(1 1 0)-oriented chalcopyrite LiGaSe2 surface, slab thickness = 10.4 Å / MS2 (remark: doubtful: it includes the strain energy of another functional's geometry) / surface energy γ: 0.5 J/m²
(0 0 1)-oriented TiCoSi surface (Pnma), slab thickness = 13.8 Å / LDA / mean density of states in a window of roughly ±0.2 eV centred on EF: 1.089 states/eV per atom
SnPtSSe3 (P3m1), neutral S vacancy, 24-atom cell / PBE+D3(BJ) / mean density of states in a window of roughly ±0.4 eV centred on EF: 0.205 states/eV per atom
CdPSe3 (R-3) / rev-vdW-DF2 / a-axis lattice constant: 6.563 Å / length of lattice vector c: 20.07 Å / calculated density: 5.061 g/cm^3 / average nearest-neighbor distance ⟨dNN⟩: 2.341 Å / average interlayer spacing: 6.689 Å; vs experiment: a = 6.508, c = 20.056 Å (295 K, powder X-ray diffraction), density = 5.03 g/cm³ (rhombohedral, experimental density)